Calculations on a neutral vacant hydrogen site (site 3 of 4) in AgCN4H4 (P-1, No. 2) (40 atoms/cell) with B3PW91 (remark: doubtful: differences from other cells or methods may come from unequal k-meshes, smearings or other settings) yield a maximum atom-resolved spin moment of 0.419 Bohr magnetons.

With HSE03, we obtain for Cu3AgBi2O8 (P-1, No. 2) a maximum atom-resolved spin moment of 0.672 Bohr magnetons.

Calculations on Mg5Ni3O8 (R-3m) with PBEsol+SOC yield a maximum atom-resolved spin moment of 1.527 Bohr magnetons and a maximum on-site orbital magnetic moment (absolute value) of 0.137 Bohr magnetons.

With r²SCAN, we obtain for the (010) surface of GdTaO4 (P2/c) (10.9 Å film) a maximum atom-resolved spin moment of 6.751 Bohr magnetons.

Calculations on a neutral N-on-Br antisite in Ba2CN2BrI (Cm) (28-atom cell) with HSE06 (remark: doubtful) yield a maximum atom-resolved spin moment of 1.810 Bohr magnetons.

Calculations on hafnium on the calcium site in scheelite-type CaMoO4 (I41/a, No. 88) (1 out of 4) with r2SCAN+rVV10 (remark: doubtful: the result may have an error that comes from the set-up or the analysis) yield a maximum atom-resolved spin moment of 0.483 Bohr magnetons.

Calculations on a (0001)-oriented surface of MgFe6Ge4 (R-3m, No. 166) (6.5 Å thick film) with r²SCAN yield a maximum atom-resolved spin moment of 2.846 Bohr magnetons.

Experiment gives GeCu2O4 (I41/amd) an ordered moment of 0.89 μB (for Cu, roughly, at 2 K, by neutron diffraction, on a powder). Calculations on spinel GeCu2O4 (I41/amd) with optPBE-vdW (remark: not the ground state; doubtful: the moment doesn't fit the electron count, so bands are partly filled on this k-mesh) yield a maximum atom-resolved spin moment of 0.581 Bohr magnetons.

Calculations on carbon on the oxygen site (site 1 of 2) in Rh2O3(II)-type Fe2O3 (1 out of 24) with r²SCAN yield a maximum atom-resolved spin moment of 3.974 Bohr magnetons.

With r²SCAN, we obtain for a (110)-oriented surface of Ba2TbSbO6 (Fm-3m, No. 225) (6.0 Å thick film) a maximum atom-resolved spin moment of 5.843 Bohr magnetons.

Calculations on a (100) thin film of TaWO4 (~8 Å thick ({001} of the parent tetragonal lattice), outermost Ta replaced by Ru) with HSE06 yield a maximum atom-resolved spin moment of 0.625 Bohr magnetons.

Calculations on a (010)-oriented surface of MnGa2O4 (C2/m, No. 12) (7.5 Å thick film) with r²SCAN (remark: not the ground state) yield a maximum atom-resolved spin moment of 4.361 Bohr magnetons.